DFT results

| formula | space group | case | theory | remark | maximum atom-resolved spin moment [μ_B] | measured |
|---|---|---|---|---|---|---|
| CsNiF3 | R3m | - | DFT (PBEsol) | - | 1.643 | CsNiF3 (P63/mmc): ordered moment 2.26 μB (for Ni, neutron diffraction) |
| Rb3TiCl6 | R-3 | - | HSE06 hybrid DFT | - | 0.881 | - |
| NaNiO2 | P21/c | (110) surface, 11.7 Å film | r2SCAN meta-GGA | - | 1.438 | - |
| MnSnS4 | P2/m | sheet, 1 layer | rVV10 | - | 2.883 | - |
| Mg2NiO3 | P-3m1 | - | PBEsol+U | - | 1.769 | - |
| BaMgH4 | Cmcm | Bi substituting for Mg, 1 in 8 | r2SCAN meta-GGA | doubtful | 0.098 | - |
| zircon-type CrEuO$_{4}$ | - | (110) face, 7.7 Å film | DFT (PBEsol) | - | 6.436 | - |
| Ag$_{2}$Au$_{9}$Mn | #123 | - | HSEsol | not the ground state | 4.613 | - |
| SnV$_{2}$ZrSe$_{8}$ | #5 | free-standing 2D crystal, 2 layers | r2SCAN meta-GGA | - | 1.359 | - |
| CrCuBaTe$_{3}$ | #11 | (010) face, 10.5 Å film | optB88-vdW | - | 3.484 | - |
| CrLi$_{2}$Cl$_{4}$ | #15 | - | PBEsol+U | not the ground state | 3.848 | - |
| β-BeH$_{2}$O$_{2}$ | - | P-on-O substitution (site 2 of 2), 1 in 16 | r2SCAN+D3(BJ)-ATM | doubtful: the result may have an error that comes from the set-up or the analysis | 0.114 | - |